Task: estimate the DFT (PBEsol) result for antifluorite magnesium germanide in Fm-3m.
Answer: Hill-averaged shear modulus G<sub>H</sub> 43.37 GPa, VRH Young's modulus 102.2 GPa, elastic tensor component C<sub>11</sub> 112.4 GPa, elastic tensor component C<sub>12</sub> 23.26 GPa, elastic tensor component C<sub>44</sub> 42.60 GPa and polycrystalline Poisson's ratio ν (Hill average) 0.178
Experiment gives Mg2Ge (Fm-3m) a shear modulus of 46.8 GPa (Voigt average from measured stiffnesses), a C11 of 118 GPa (single crystal, 298 K, adiabatic), a C12 of 23 GPa and a C44 of 46.5 GPa (sound velocities).

Task: estimate the DFT (PBEsol) result for alpha-quartz beryllium fluoride in P3<sub>1</sub>21.
Answer: Hill-averaged shear modulus G<sub>H</sub> 21.41 GPa, VRH Young's modulus 46.12 GPa, elastic tensor component C<sub>11</sub> 43.22 GPa, elastic tensor component C<sub>12</sub> 5.59 GPa and elastic tensor component C<sub>13</sub> 3.65 GPa

Task: estimate the DFT (PBEsol) result for RbCs<sub>3</sub>I<sub>4</sub> in Pm-3m.
Answer: Hill-averaged shear modulus G<sub>H</sub> 4.65 GPa, VRH Young's modulus 12.14 GPa, frequency of the highest optical mode at Γ in the computed cell 70.19 cm-1, mixing enthalpy with respect to Fm-3m RbI and Fm-3m CsI 5.553 meV/atom, polycrystalline Poisson's ratio ν (Hill average) 0.304 and polycrystalline P-wave velocity 2.090 km/s

Task: estimate the DFT (PBEsol) result for AlBN<sub>2</sub> in P-4m2.
Answer: Hill-averaged shear modulus G<sub>H</sub> 178.4 GPa, VRH Young's modulus 438.2 GPa, elastic tensor component C<sub>11</sub> 565.1 GPa, elastic tensor component C<sub>12</sub> 42.67 GPa and elastic tensor component C<sub>13</sub> 173.2 GPa

Task: estimate the DFT (PBEsol) result for SrCd2As2 in P-3m1.
Answer: Hill-averaged shear modulus G<sub>H</sub> 30.83 GPa, VRH Young's modulus 77.67 GPa, elastic tensor component C<sub>11</sub> 106.9 GPa, elastic tensor component C<sub>12</sub> 35.00 GPa and elastic tensor component C<sub>13</sub> 29.89 GPa

Q: What does MACE-MPA-0 (machine-learned potential) give for CsCl-type CuSc?
A: The Hill-averaged shear modulus G<sub>H</sub> is 42.25 GPa, the VRH Young's modulus is 107.7 GPa, the elastic tensor component C<sub>11</sub> is 130.6 GPa, the elastic tensor component C<sub>12</sub> is 53.73 GPa, the elastic tensor component C<sub>44</sub> is 45.01 GPa and the polycrystalline Poisson's ratio ν (Hill average) is 0.274.

Q: What does PET-MAD-S 1.6+D3(BJ) (machine-learned potential) give for GaBP<sub>2</sub> in R3m?
A: The Hill-averaged shear modulus G<sub>H</sub> is 82.57 GPa, the VRH Young's modulus is 199.7 GPa, the elastic tensor component C<sub>11</sub> is 216.8 GPa, the elastic tensor component C<sub>12</sub> is 51.69 GPa, the elastic tensor component C<sub>13</sub> is 52.71 GPa and the elastic tensor component C<sub>33</sub> is 292.4 GPa.

Task: estimate the DFT (LDA) result for B<sub>3</sub>As<sub>2</sub>Sb in I-4m2.
Answer: Hill-averaged shear modulus G<sub>H</sub> 116.7 GPa, VRH Young's modulus 269.1 GPa, elastic tensor component C<sub>11</sub> 297.0 GPa, elastic tensor component C<sub>12</sub> 22.51 GPa and elastic tensor component C<sub>13</sub> 67.48 GPa

Q: What does PET-OMAD-S (machine-learned potential) give for L12 Pt<sub>3</sub>Cu?
A: The Hill-averaged shear modulus G<sub>H</sub> is 74.08 GPa, the VRH Young's modulus is 201.2 GPa, the frequency of the highest optical mode at Γ in the computed cell is 204.5 cm-1, the enthalpy of mixing ΔH<sub>mix</sub> with respect to pure Fm-3m platinum and Fm-3m copper is -107.9 meV/atom, the polycrystalline Poisson's ratio ν (Hill average) is 0.358 and the polycrystalline P-wave velocity is 4.194 km/s.

Task: estimate the PET-OMat-S (machine-learned potential) result for β-sodium azide.
Answer: Hill-averaged shear modulus G<sub>H</sub> 8.14 GPa, VRH Young's modulus 21.96 GPa, elastic tensor component C<sub>11</sub> 33.68 GPa, elastic tensor component C<sub>12</sub> 8.14 GPa, elastic tensor component C<sub>13</sub> 19.28 GPa and elastic tensor component C<sub>33</sub> 88.12 GPa

Task: estimate the MACE-MPA-0+D3(BJ) (machine-learned potential) result for B<sub>3</sub>N<sub>2</sub>P in I-4m2 (remark: doubtful: it relaxed to a cell whose proportions differ from the given one's by over 8%).
Answer: Hill-averaged shear modulus G<sub>H</sub> 137.1 GPa, VRH Young's modulus 344.6 GPa, elastic tensor component C<sub>11</sub> 392.5 GPa, elastic tensor component C<sub>12</sub> 110.5 GPa, elastic tensor component C<sub>13</sub> 179.7 GPa and elastic tensor component C<sub>33</sub> 415.4 GPa

Task: estimate the DFT (PBEsol) result for zinc germanium nitride in R-3m (+1% biaxial strain parallel to (0001)).
Answer: Hill-averaged shear modulus G<sub>H</sub> 93.82 GPa, VRH Young's modulus 243.6 GPa, elastic tensor component C<sub>11</sub> 410.5 GPa, elastic tensor component C<sub>12</sub> 116.5 GPa and elastic tensor component C<sub>13</sub> 88.48 GPa